| Formula | Space group | Case | Method | Remark | Result | lab value |
|---|---|---|---|---|---|---|
| YHBrI | R3m | - | HSE06+D3(BJ) | - | calculated widest gap near the Fermi level 4.046 eV; calculated gap between filled and empty levels 4.046 eV | - |
| NaIrS2 | R-3m | neutral Na vacancy, 28-atom cell | rev-vdW-DF2 | - | calculated widest gap near the Fermi level 1.027 eV; calculated gap between filled and empty levels 0.000 eV | - |
| K2NaInAs2 | C2/c | P substituting for As, 1 in 8 | DD-RSH-CAM | - | calculated widest gap near the Fermi level 1.629 eV; calculated gap between filled and empty levels 1.629 eV | - |
| Mg2CdZnSe4 (magnesium cadmium zinc selenide) | P3m1, no. 156 | antimony on the cadmium site, 1 of 4 replaced | HSE06 | - | calculated widest gap near the Fermi level 0.318 eV; calculated gap between filled and empty levels 0.263 eV; net spin moment of the cell 1 μB; largest spin moment on one atom 0.494 μB | - |
| β-TeO3 | - | palladium on the tellurium site, 1 of 8 replaced | HSE06 | - | calculated widest gap near the Fermi level 1.544 eV; calculated gap between filled and empty levels 0.407 eV; net spin moment of the cell 2 μB; largest spin moment on one atom 0.340 μB | undoped TeO3 (R-3c): band gap = 3.1 eV (reanalysis of a published diffuse reflectance spectrum) |
| CdI2-type SiS2 | - | - | mBEEF | - | calculated widest gap near the Fermi level 1.974 eV; calculated gap between filled and empty levels 1.974 eV | - |
| β-KP2SbSe6 | - | neutral phosphorus-site vacancy (site 2 of 2), 40-atom host supercell | CAM-B3LYP | - | calculated widest gap near the Fermi level 3.918 eV; calculated gap between filled and empty levels 3.918 eV; net spin moment of the cell 1 μB; largest spin moment on one atom 0.464 μB | - |
| Mg3V2O8 | Cmce | Ir substituting for V, 1 in 4 | SCAN0 | - | calculated widest gap near the Fermi level 3.832 eV; calculated gap between filled and empty levels 3.832 eV | undoped Mg3V2O8 (Cmce): optical gap = 3.85 eV (fundamental absorption boundary, optical absorption) |
| Sn2GeSi9 | P1, no. 1 | neutral germanium on the silicon site (site 6 of 9), 24-atom host supercell | HSE06 | - | calculated widest gap near the Fermi level 0.769 eV; calculated gap between filled and empty levels 0.769 eV | - |
| KTaO3 | Cmmm | neutral O vacancy (site 3 of 3), 30-atom cell | DD-RSH-CAM | doubtful: the moment doesn't fit the electron count, so bands are partly filled on this k-mesh | calculated widest gap near the Fermi level 3.459 eV; calculated gap between filled and empty levels 0.000 eV; net spin moment of the cell 1.75 μB; largest spin moment on one atom 0.146 μB | undoped KTaO3 (Pm-3m): band gap = 3.6 eV (powder, diffuse reflectance absorption spectroscopy) |
| h-YInO3 | - | antimony on the indium site, 1 of 6 replaced | r2SCAN+rVV10 | - | calculated widest gap near the Fermi level 1.425 eV; calculated gap between filled and empty levels 1.425 eV | undoped YInO3 (P63cm): band gap = 3.8 eV (powder, diffuse reflectance edge) |
| SrLa2S2F4 | I4/mmm, no. 139 | - | HSE06 | - | calculated widest gap near the Fermi level 2.716 eV; calculated gap between filled and empty levels 2.716 eV | - |
| In3Ga4AlN8 (indium gallium aluminum nitride) | R3m, no. 160 | neutral native indium interstitial, 48-atom host supercell | r2SCAN+D4 | - | calculated widest gap near the Fermi level 0.273 eV; calculated gap between filled and empty levels 0.000 eV | - |
| RbFeO6I | P312, no. 149 | neutral native oxygen interstitial, 27-atom host supercell | HSE06 | doubtful | calculated widest gap near the Fermi level 2.452 eV; calculated gap between filled and empty levels 2.452 eV; net spin moment of the cell 4 μB; largest spin moment on one atom 1.960 μB | - |
| AlN | Fm-3m | As substituting for N, 1 in 27 | PBEsol | - | calculated widest gap near the Fermi level 2.988 eV; calculated gap between filled and empty levels 2.988 eV | undoped AlN (wurtzite, P63mc): band gap = 6.2 eV (298 K) |
| InYAl2N4 | P3m1 | neutral Y-on-In antisite, under +3% of biaxial strain in the (0001) plane (on the ordered crystal's own axes), 32-atom cell | HSE06 | - | calculated widest gap near the Fermi level 2.712 eV; calculated gap between filled and empty levels 2.712 eV | - |
| stannite Cu2HgSnS4 | - | - | HSE06 | - | calculated widest gap near the Fermi level 0.813 eV; calculated gap between filled and empty levels 0.813 eV | band gap = 0.83 eV (powder, UV/Vis/NIR diffuse reflectance) |
| Tl2SnF2Cl4 | C2/m | - | PBEsol0 | - | calculated widest gap near the Fermi level 4.675 eV; calculated gap between filled and empty levels 4.675 eV | - |
| Ba4Ta2O9 (barium tantalum oxide) | P63/m, no. 176 | zirconium on the tantalum site, 1 of 4 replaced | DD-RSH-CAM | doubtful | calculated widest gap near the Fermi level 3.859 eV | - |
| cubic spinel CdIn2O4 | - | zinc on the indium site, 1 of 16 replaced | HSE06 | - | calculated widest gap near the Fermi level 1.895 eV; calculated gap between filled and empty levels 0.000 eV; net spin moment of the cell 1 μB; largest spin moment on one atom 0.120 μB | - |
| CsMnBiCl6 (cesium manganese bismuth chloride) | P312, no. 149 | - | r²SCAN | - | calculated widest gap near the Fermi level 3.574 eV; calculated gap between filled and empty levels 3.574 eV | - |
| Cs2NaLuAt6 | Fm-3m, no. 225 | neutral astatine-site vacancy, 30-atom host supercell | HSE06 | - | calculated widest gap near the Fermi level 1.927 eV; calculated gap between filled and empty levels 0.663 eV; net spin moment of the cell 1 μB; largest spin moment on one atom 0.140 μB | - |
| LiTiNO | Pmmn, no. 59 | neutral oxygen-site vacancy, 32-atom host supercell | HSE06 | doubtful: the moment doesn't fit the electron count, so bands are partly filled on this k-mesh | calculated widest gap near the Fermi level 1.322 eV; calculated gap between filled and empty levels 0.000 eV; net spin moment of the cell 1 μB; largest spin moment on one atom 0.124 μB | - |
| AgRhF4 (silver rhodium fluoride) | Cmmm, no. 65 | - | DD-r2SCANH | - | calculated widest gap near the Fermi level 3.726 eV; calculated gap between filled and empty levels 3.726 eV | - |